Formula & Symmetry & Method & Volume [Å³ per atom] & experiment \\
\hline
YOBr & Pmmn & r2SCAN+rVV10 & 23.7 & - \\
Ta$_3$Mo$_2$C$_4$ & R$\bar{3}$m, No. 166 & r2SCAN+rVV10 & 11.5 & - \\
Rb$_2$PdBr$_4$ (rubidium tetrabromopalladate) & P4/mmm, No. 123 & r2SCAN+rVV10 & 35.9 & - \\
ZrPtZn$_2$ & Fm$\bar{3}$m, No. 225 & r²SCAN & 15.6 & - \\
orthorhombic potassium cadmium fluoride & Pnma, No. 62 & r2SCAN+rVV10 & 15.9 & volume 16.13 Å³/atom (diffraction) \\
Lu$_4$YON$_4$ & I4/m, No. 87 & GGA-PBE & 13.6 & - \\
Ta$_6$AsSe & P2$_1$/m, No. 11 & r²SCAN & 18.2 & - \\
CaYCuI6 & C2 & r2SCAN+rVV10 & 41.2 & - \\